Ba3SrZr4O12 in P42/nmc; r²SCAN; V/N 14.6 Å^3/atom
Mg2HgCdS4 in I-42m, No. 121, temperature: 300; r²SCAN; maximum directional lattice thermal conductivity at room temperature from the Boltzmann transport equation with r2SCAN 4.75 W/(m·K); average lattice thermal conductivity κ_L at room temperature without isotope scattering (Boltzmann transport equation, r2SCAN) 3.92 W/(m·K); τ_4ph⁻¹/τ_tot⁻¹ for heat-carrying modes (r2SCAN-BTE, T = 300 K) 21.8 %; r2SCAN BTE mean free path Λ_50 at 50% thermal conductivity accumulation at room temperature 17.3 nm; BTE-calculated LTC along the a axis at room temperature using r2SCAN 4.75 W/(m·K); b-axis lattice thermal conductivity at room temperature from the Boltzmann transport equation with r2SCAN 4.75 W/(m·K)
Sc2SnSe4 in Pnma; Meep, on r²SCAN+rVV10 with the gap of HSE06; extinction ratio of the wire-grid polariser at a wavelength of 365 nm 28.4 dB; transmittance of the wire-grid polariser at a wavelength of 365 nm 65 %
KTi2SbO6 in Pma2, No. 28; HSE06; calculated minimum direct band gap 4.27 eV
KSnS2 in P63/mmc, No. 194; rev-vdW-DF2; V/N 25.4 Å^3/atom; vs experiment: KSnS2 (R-3m): volume 24.89 Å³/atom (diffraction)
epsilon-Fe2O3; r²SCAN+U with independent particles and r²SCAN+U's gap, where absorption reaches 1 per μm (remark: by direct transitions alone, 0.22 eV above the indirect gap); threshold energy hν for an absorption coefficient of 1 per micron 2.43 eV
ZnBeS2 in I-42d, temperature: 300; r²SCAN+rVV10; lattice thermal conductivity along the c axis at room temperature (BTE, r2SCAN) 22.05 W/(m·K)
Rb4Pt in Cmcm, No. 63; r²SCAN+rVV10; ω_p,a 2.91 eV; plasma frequency for light polarized along b 1.67 eV; unscreened plasma frequency along c 3.22 eV; ω_p (maximum over directions) 3.22 eV
CaLu2O4(201) surface in Pnma, No. 62; r²SCAN (remark: may be polar); surface energy γ 1.38 J/m^2
TaNbVIr3Ge3 in Imm2, No. 44; r²SCAN; formation energy -0.65 eV per atom
LaSiO in Cmcm, No. 63; r²SCAN; modulus of rigidity (G) 40 GPa; E 102 GPa
YZnAsO in R-3m; r²SCAN+rVV10; net spin moment 0.00 Bohr magnetons per atom
Li3Ag2H4 in P-3m1, No. 164; a learned potential, on a structure that the potential relaxed and DFT didn't; MLIP-relaxed volume (no DFT relaxation) 9.50 Å^3/atom; MLFF formation energy E_form of the MLFF-optimised structure without DFT re-optimisation -0.197 eV per atom; MLIP energy above competing phases (MLIP-relaxed structure, no DFT relaxation) 122 meV per atom
alpha-SrCN2 in Pnma; r²SCAN; maximum directional lattice thermal conductivity at room temperature from the Boltzmann transport equation with r2SCAN 6.26 W/(m·K)
cristobalite SiO2 in P41212, No. 92; r²SCAN; V/N 14.3 Å^3/atom; vs experiment: volume 14.11 Å³/atom (10 K, diffraction)
Mg4Ag3AuSb4(110) surface in I-4c2, No. 120; r²SCAN+rVV10; surface energy γ 0.70 J/m^2